compound; space group; case; functional; remark; calculated E_gap [eV]; experiment
TiO2; Pbcn, #60; on the lattice of SnO2; PBEsol; -; 2.12; TiO2 (Pbcn): optical gap 3.18 eV (nanostructure, roughly, taken as an indirect gap, at an unstated temperature, by EELS and diffuse reflectance, on a nanocrystalline powder)
ordered Hf0.75Zr0.25Se2; -; two-dimensional (2D) nanosheet, +0.75% biaxial strain in its plane; PBE; -; 0.65; -
LiNbO3; R3c, #161; -; HSE06@PBE; -; 5.49; optical gap 3.72 eV (single crystal, nominally pure, congruent composition (Li-deficient), optical transmission edge)
Pd4GeTi; P-6m2, #187; on the lattice of Pd4GeSn; PBE+rVV10L; -; 0.00; -
Pb2Se2VO8Cl; P21, #4; at 4 GPa; HSE06; -; 2.14; Pb2Se2VO8Cl (monoclinic) at ambient pressure: band gap 2.41 eV
CrNbVN3; P-62c, #190; -; PBEsol; -; 0.00; -
Ti2PtNiGe2; P-4m2, #115; -; r2SCANh; -; 0.86; -
ordered Ba1.5Sr0.5OI2; Cm, #8; -2.4% uniaxial strain along [010]; HSE06@PBE; -; 4.39; -
Li6AsO5Cl; F-43m; +2.25% biaxial strain in the (001) plane; HSE06@PBE; -; 5.54; -
ZrCrMnOs; I-4m2, #119; on the lattice of ZrMoMnOs; r2SCAN; -; 0.00; -
ordered In0.2Ga0.4Al0.4As; Cm, #8; -2% biaxial strain in the (001) plane; HSE06@PBE; -; 1.60; -
NbReS2Se2; P-6m2, #187; +2% uniaxial strain along [1-100], other dimensions held; r2SCAN+D3(BJ); -; 0.00; -
ordered Cd0.5Hg0.5Se; P-4m2, #115; on the lattice of ZnHgSe2; HSEsol; -; 0.81; -
tetragonal rutile SnO2; -; -3% uniaxial strain along [001]; HSE06@PBE; -; 2.93; unstrained SnO2 (rutile, P42/mnm): band gap 3.5 eV
MgSnZn4O6; P3m1, #156; -; PBE; doubtful: the gap is so narrow that the bands may be crossed or inverted; 0.13; -
In6AlAs7; Cm, #8; +0.8% uniaxial strain along [100]; PBEsol+D3; -; 0.00; -
ordered InTe0.5Se0.25S0.25; P3m1, #156; -; PBE+D3(BJ); doubtful: the gap is so narrow that the bands may be crossed or inverted; 0.13; -
ordered W0.5Mo0.5Pt; Pm, #6; -; PBE; -; 0.00; -
CaHf2O5; Cmcm; +1.5% biaxial strain in the (001) plane, other dimensions held; r2SCAN; -; 5.23; -
K4NiPdAs4; C2/m; -; SCAN; -; 0.53; -
HfZnO3; R32; +2.25% uniaxial strain along [0001], other dimensions held; HSE06; -; 5.11; -
Hg2P3Cl; C2/c; -; PBEsol; -; 1.00; -
ScGa2In3N6; C2/m, #12; -; mBJ; -; 2.10; -
KCuVN2; P-4m2; -2% uniaxial strain along [110]; PBEsol; -; 0.00; -